Q: What does DFT-r2SCAN give for HfV2WN4 [Pmm2]?
A: The atomic volume is 10 Å³ per atom.

Q: What does DFT-HSE06 give for tetragonal WPd<sub>3</sub> [I4/mmm, tetragonal] (using the NbPd<sub>3</sub> cell parameters) (remark: without LO-TO splitting)?
A: The maximum zone-center phonon frequency (no LO-TO splitting) is 214 cm^-1.

Task: estimate the DFT-PBEsol result for monoclinic Mg<sub>2</sub>Sc<sub>2</sub>MoWO<sub>8</sub> [C2/m, monoclinic] (external pressure of 15 GPa) (remark: not the ground state).
Answer: lowest q = 0 optical phonon frequency ν<sub>opt</sub> (minus sign if imaginary) -393.3 cm^-1

Task: estimate the DFT-PBEsol result for triclinic In<sub>2</sub>AlGaSe<sub>6</sub> [P1, triclinic] (external pressure of 8 GPa) (remark: doubtful).
Answer: mean electronic dielectric constant ε<sub>∞</sub> 9.854 and long-wavelength index of refraction (isotropic average) 3.139

Q: What does DFT-PBEsol give for trigonal Sc<sub>2</sub>GaAl<sub>3</sub>P<sub>6</sub> [P31m, trigonal]?
A: The average electron effective mass is 1.20 m₀.

Q: What does DFT (LDA) give for tetragonal Pt<sub>5</sub>Au [P4/mmm, tetragonal]?
A: The average DOS within approximately ±0.2 eV of the Fermi level is 1.483 states/eV per atom.

Task: estimate the r²SCAN+rVV10 result for tetragonal Ni<sub>5</sub>InP [P4/mmm, tetragonal].
Answer: theoretical bandgap 0.0 eV

Task: estimate the SevenNet-l3i5 (machine-learned potential) result for rhombohedral Sn<sub>3</sub>CSi [R3m, rhombohedral].
Answer: E<sub>f</sub> 0.5 eV/atom

Task: estimate the DFT-HSE06 result for Sn3GeS4 [Pm] (on the lattice of Sn3GeSe4).
Answer: theoretical bandgap 1.9 eV
Experiment gives Ge0.25Sn0.75S (Pnma) a band gap of 1.27 eV (nanostructure, diffuse reflectance).

Task: estimate the DFT-PBEsol result for tetragonal YInP<sub>2</sub>O<sub>8</sub> [I-4m2, tetragonal].
Answer: longitudinal wave velocity of the polycrystalline aggregate 6.933 km/s, aggregate shear-wave velocity V<sub>S</sub> 3.615 km/s and θ<sub>D</sub> from the mean sound velocity 533.5 K

Q: What does DFT-r2SCAN give for tetragonal AgCuCdSiTe<sub>4</sub> [I-4, tetragonal] ((110) plane strained biaxially by -1%) (remark: without LO-TO splitting)?
A: The maximum zone-center phonon frequency (no LO-TO splitting) is 348 cm^-1.

Task: estimate the DFT-PBEsol result for tetragonal YRuGe<sub>3</sub> [I4mm, tetragonal] (remark: without LO-TO splitting).
Answer: maximum zone-center phonon frequency (no LO-TO splitting) 307 cm^-1

Q: What does DFT (LDA) give for tetragonal VN [I4<sub>1</sub>md, tetragonal] (remark: without LO-TO splitting)?
A: The maximum zone-center phonon frequency (no LO-TO splitting) is 700 cm^-1.

Task: estimate the DFT-r2SCAN result for tetragonal Ti<sub>3</sub>MoRu<sub>2</sub> [P4/mmm, tetragonal].
Answer: atomic volume 15 Å³ per atom

Q: What does DFT-PBEsol give for monoclinic CsMgAuSeS [C2/m, monoclinic] (remark: doubtful)?
A: The orientationally averaged effective hole mass (harmonic average) is 0.459 m₀.

Q: What does PET-OMat-S+D3(BJ) (machine-learned potential) give for 1T-ZrS2 [P-3m1]?
A: The average κ<sub>L</sub> at 300 K is 10.89 W/mK, the 300 K lattice thermal conductivity (LTC) transverse to the c axis is 14.54 W/mK, the κ<sub>L</sub> along the c axis at 300 K is 3.582 W/mK and the lattice thermal conductivity (κ<sub>xx</sub> + κ<sub>yy</sub> + κ<sub>zz</sub>)/3 at 300 K with one isotope per element is 11.08 W/mK.
As measured, it has a thermal conductivity of 2.22 W/(m K).

Q: What does DFT-r2SCAN give for tetragonal Pt<sub>3</sub>ZnGa<sub>2</sub> [P4/mmm, tetragonal]?
A: The average DOS within approximately ±0.2 eV of the Fermi level is 0.283 states/eV per atom.

Task: estimate the DFT-PBEsol result for trigonal SrOsRuO<sub>6</sub> [P312, trigonal].
Answer: aggregate shear-wave velocity V<sub>S</sub> 2.421 km/s and θ<sub>D</sub> from the mean sound velocity 338.0 K

Task: estimate the DFT-r2SCAN result for In3AlNP3 [Cm] (+3.6% shear strain between [001] and [010]).
Answer: lowest q = 0 optical phonon frequency ν<sub>opt</sub> (minus sign if imaginary) 59.11 cm^-1

Task: estimate the DFT-HSE06 result for TiNiSi4 [P4/mmm] (-0.8% biaxial strain in the (100) plane).
Answer: average DOS within approximately ±0.2 eV of the Fermi level 0.281 states/eV per atom

Task: estimate the SCAN+rVV10 result for monoclinic Ti<sub>2</sub>MoWS<sub>2</sub>Te<sub>6</sub> [Cm, monoclinic] (remark: doubtful: it includes the strain energy of another functional's geometry).
Answer: E<sub>f</sub> -0.6 eV/atom

Q: What does rVV10 give for hexagonal BaMg<sub>3</sub>Se<sub>4</sub> [P6<sub>3</sub>/mmc, hexagonal] (remark: doubtful: it includes the strain energy of another functional's geometry)?
A: The E<sub>f</sub> is -1.4 eV/atom.

Task: estimate the DFT-r2SCAN result for tetragonal PbB<sub>2</sub>Se<sub>4</sub> [I422, tetragonal] (remark: without LO-TO splitting).
Answer: maximum zone-center phonon frequency (no LO-TO splitting) 707 cm^-1

Task: estimate the PET-OMat-S (machine-learned potential) result for SiGeN2 [Pmn21].
Answer: atomic volume 14 Å³ per atom

Task: estimate the DFT-PBEsol result for rhombohedral Ba<sub>2</sub>PdCuAl<sub>6</sub> [R-3m, rhombohedral].
Answer: E<sub>f</sub> -0.3 eV/atom

Q: What does DFT-r2SCAN give for orthorhombic RuB<sub>2</sub> [Pmmn, orthorhombic] ((100) plane strained biaxially by +0.5%)?
A: The length of lattice vector a is 2.858 Å, the b-axis length is 4.666 Å, the unit-cell parameter c is 4.059 Å, the theoretical density is 7.528 g/cm3, the average nearest-neighbor distance is 1.934 Å and the minimum first-shell distance around B is 1.820 Å.
As measured, RuB2 (Pmmn) has a = 2.865, b = 4.645, c = 4.045 Å (diffraction, on the paper's own axes). As measured, unstrained RuB2 (Pmmn) has a density of 7.567 g/cm³ (X-ray).

Task: estimate the DFT-r2SCAN result for nine-layer rhombohedral BaRuO<sub>3</sub> (+1.6% [0001] uniaxial strain, lateral dimensions fixed).
Answer: lowest q = 0 optical phonon frequency ν<sub>opt</sub> (minus sign if imaginary) 58.63 cm^-1

Q: What does DFT-PBEsol give for monoclinic BeMg<sub>2</sub>CdTe<sub>4</sub> [Cm, monoclinic]?
A: The bulk modulus B is 41 GPa.

Q: What does DFT-r2SCAN give for Hf2NbCN2 [I4/mmm]?
A: The average DOS within approximately ±0.2 eV of the Fermi level is 0.273 states/eV per atom, the isotropically averaged Drude plasma energy is 6.869 eV, the intraband plasma energy for polarisation parallel to the basal plane is 8.125 eV, the Drude plasma energy ħω_p along the c axis is 3.084 eV, the ρ<sub>0λ</sub> averaged over transport directions is 9.247 10⁻¹⁶ Ω m² and the basal-plane resistivity scaling figure of merit (ρ<sub>0λ</sub>) is 6.835 10⁻¹⁶ Ω m².

Q: What does optB88-vdW give for SrCu2SiAs [I4mm] (on the lattice of SrPd2SiAs)?
A: The average DOS within approximately ±0.2 eV of the Fermi level is 0.268 states/eV per atom.

Task: estimate the optB86b-vdW result for monoclinic CaN<sub>2</sub>Cl<sub>2</sub> [C2/m, monoclinic] (remark: doubtful).
Answer: orientationally averaged effective hole mass (harmonic average) 4.304 m₀

Q: What does DFT-PBEsol give for tetragonal TiAg<sub>2</sub> [I4/mmm, tetragonal] (remark: without LO-TO splitting)?
A: The maximum zone-center phonon frequency (no LO-TO splitting) is 225 cm^-1.